Calculated properties

## Pd5 Ta1 [P2/m, #10]
DFT-HSE06 results
volume: 15.1 Å³/atom

## Cd4 S3 Se2 Sr1 [Immm, #71]
DFT-r2SCAN results
volume: 22.8 Å³/atom

## Al1 As5 Ga2 In2 [I-4m2, #119], under biaxial strain of -1.6% in the (001) plane
DFT-PBEsol results
volume: 24.4 Å³/atom

## Ag2 Zn1 [Fmmm, #69]
DFT-HSE06 results
volume: 16.6 Å³/atom

## NaAsCO [R-3]
DFT-PBEsol results
remark: doubtful: two programs disagree under PBEsol
volume: 18.3 Å³/atom

## Cs2NaNbSe4 [I-42m]
DFT-PBEsol results
volume: 33.8 Å³/atom

## C6 Si3 Ta1 Zr2 [P3m1, #156]
rMS-RPBEl results
volume: 13.0 Å³/atom

## Mg3 O6 Sc2 [R3m, #160]
MACE-MPA-0+D3(BJ) (machine-learned potential) results
volume: 12.2 Å³/atom

## Ca3 O5 Si1 [P-43m, #215]
rigid-ion Morse (force field) results
volume: 14.0 Å³/atom
measured: Ca3 O5 Si1 (Cm): volume 13.36 Å³/atom (diffraction)

## AgCuHgSnTe4 [I-4]
WC results
volume: 31.1 Å³/atom

## F6 In1 Na1 Sr1 [P312, #149], at 2.5 GPa
rMS-RPBEl results
volume: 16.3 Å³/atom

## B1 Ba1 F1 Mg1 O3 [P-6, #174]
DFT (LDA) results
volume: 12.9 Å³/atom